Simulation summary

PBEsol predicts that a neutral v_{Co} center in cobalt aluminide (R-3m) (32-site supercell) has a density of states within about 0.4 eV of the Fermi level of 0.896 states/eV per atom, a spin polarisation near the Fermi level of -23.55 % and a largest spin moment on one atom of 0.719 μB.

PBEsol predicts that P substituting for O (site 1 of 4) in GeSi3O8 (P2/m) (12.5% P) has a mean distance from the doped site to its 3 nearest neighbours of 2.398 Å and a change in volume per atom of 37.10 %.

PBE gives the (100) surface of WMoGe2Si2 (C2/m) (16.2 Å film) a density of states within about 0.2 eV of the Fermi level of 0.486 states/eV per atom.

HSE06@PBE gives a neutral Te_{Hf} center in a sheet of Hf2ZrS4Te2 (36-site supercell) an ionization energy of 6.1 eV.

PET-OMAD-S (machine-learned potential) predicts that ordered In0.5Al0.5N (Pmn2_1) has a volume of 13 Å³ per atom.

Measurements on Ga0.25Al0.75N (alloy, wurtzite, P63mc) find a band gap of 5.25 eV (film, 300 K, deep-UV photoluminescence). HSE06@PBE gives ordered Ga0.25Al0.75N (Cm) a calculated smallest direct gap of 4.661 eV.

PET-OMat-S (machine-learned potential) gives MgTiAgTl (F-43m) a formation energy of 0.1 eV per atom.

HSE06@PBE predicts that Na2BrF (P4/mmm) has a calculated smallest direct gap of 6.130 eV.

LDA gives a Bi_{Sn} center (site 1 of 2) in Ag2Cu3NiSn2 (Amm2) (x_Bi = 12.5%) a density of states within about 0.4 eV of the Fermi level of 0.373 states/eV per atom.

r2SCAN predicts that a Cd_{Al} center in Ga3AlAs3Sb (Pm) (sublattice concentration 1/4) has a lattice constant a of 7.139 Å, a lattice constant b of 4.116 Å, a lattice constant c of 7.124 Å, a mean distance from the doped site to its 4 nearest neighbours of 2.646 Å and a change in volume per atom of 1.012 %.

PET-OMat-S (machine-learned potential) predicts that the (0001) surface of Pt2Sn3 (P6_3/mmc) (6.5 Å thick film) has a surface energy of 0.6 J/m².

PBEsol predicts that a Ni_{Al} center in CuPt-ordered Ga0.5Al0.5As (sublattice concentration 1/7) has a lattice constant a of 3.989 Å, a lattice constant c of 19.55 Å, a mean distance from the doped site to its 4 nearest neighbours of 2.308 Å and a change in volume per atom of -1.361 %.